Calculated properties

## Co5Pd4Ni (P3m1), -2% [1-100] uniaxial strain
GGA-PBEsol results
remark: doubtful
net magnetic moment: 1.08 μB per atom

## Cd2Mn2SSe3 (P1)
LDA+U results
net magnetic moment: 0.00 μB per atom

## mu-Nb6Co7 (R-3m), under 5 GPa
GGA-PBEsol results
net magnetic moment: 0.06 μB per atom

## YMn3Al3GaO12 (R-3), spins 120° order
r²SCAN results
net magnetic moment: 0.00 μB per atom

## elpasolite Cs2KCrF6
LDA results
net magnetic moment: 0.30 μB per atom

## Co4Cu3 (I4/mmm), -2% [100] uniaxial strain
GGA-PBEsol results
net magnetic moment: 0.86 μB per atom

## L12 CrPt3 (Pm-3m)
rSCAN results
net magnetic moment: 0.75 μB per atom
measured: net moment = 0.63 μB/atom (from the magnetisation, on an annealed alloy)

## Co2Pt2Rh3 (R3m)
GAM results
net magnetic moment: 0.94 μB per atom